{"compound": "Al2GaYN4", "space_group": "P-42m", "method": "r2SCAN meta-GGA", "remark": "without LO-TO splitting", "highest zone-center phonon [cm-1]": 715}
{"compound": "MoW3S6Se2", "space_group": "Imm2", "method": "GFN1-xTB (tight binding)", "lowest optical phonon at the zone centre (negative if imaginary) [cm⁻¹]": 23.69}
{"compound": "Os", "space_group": "P63/mmc", "method": "r2SCAN meta-GGA", "density of states within about 0.2 eV of the Fermi level [states/eV per atom]": 0.578, "mean Fermi velocity [10⁵ m/s]": 8.158, "melting point [K]": 3084, "observed": "melting point = 3000 °C (hexagonal)"}
{"compound": "Mo2SSe3", "system": "nanosheet", "method": "RPBE", "remark": "doubtful", "ionization potential [eV]": 5.21}
{"compound": "tetragonal LiYO2", "space_group": "I41/amd", "method": "TPSS", "electron effective mass [m_e]": 0.47}
{"compound": "PdPtTeSe3", "space_group": "Pc", "method": "optB88-vdW", "remark": "doubtful: it relaxed to a cell whose proportions differ from the given one's by over 8%", "volume [Å³/atom]": 24.5}
{"compound": "AlBN2", "space_group": "P3m1", "system": "(0001) in-plane biaxial strain of -3%", "method": "HSE06 hybrid DFT", "calculated smallest direct gap [eV]": 6.478}
{"compound": "LiKSe", "space_group": "P4/nmm", "system": "uniaxial strain ∥ [100]: +0.8%", "method": "HSE06 hybrid DFT", "calculated smallest direct gap [eV]": 3.641}
{"compound": "Zn2SeTe", "space_group": "R3m", "method": "r2SCAN meta-GGA", "remark": "without LO-TO splitting", "highest zone-center phonon [cm-1]": 209}
{"compound": "Fe4TiCa", "space_group": "F-43m", "method": "MACE-MPA-0 (machine-learned potential)", "bulk modulus [GPa]": 111}
{"compound": "arsenopyrite-type RuSbS", "system": "uniaxial strain ∥ [010]: +0.75%", "method": "HSE06@PBE", "calculated band gap [eV]": 1.59}
{"compound": "FeHgAgF6", "space_group": "P-31c", "method": "PBE+U", "lattice constant a [Å]": 5.650, "lattice constant c [Å]": 9.690}
{"compound": "Ga2CoMn", "space_group": "P4/mmm", "method": "PET-OMat-S (machine-learned potential)", "volume [Å³/atom]": 12.7, "observed": "Ga2CoMn (Fm-3m): volume = 12.47 Å³/atom (diffraction)"}
{"compound": "TaWS4", "space_group": "P-3m1", "method": "PW91", "remark": "doubtful: it includes the strain energy of another functional's geometry", "formation energy [eV/atom]": -0.94}
{"compound": "AlScYN3", "space_group": "C2/m", "method": "MS2", "calculated band gap [eV]": 0.60}
{"compound": "NiCoMnFe", "space_group": "Pmmm", "method": "DFT (PBE)", "magnetic moment [μB/atom]": 2.16, "observed": "NiCoMnFe (fcc, Fm-3m): saturation moment per atom = 0.19 μB (as-cast, not at 0 K)"}